Calculated properties

4H-SiC in P63mc, started as P63mc; Tersoff (force field); volume per atom: 10 Å³ per atom [experiment: SiC (R3m): volume 10.33 Å³/atom (diffraction)]
CsYCdSe3 in Cmcm; HSE06@PBE; calculated min. direct gap: 3.067 eV [experiment: optical gap 2.54 eV (for light along the 11.1 Å axis, at an unstated temperature, by optical absorption, on a single crystal)]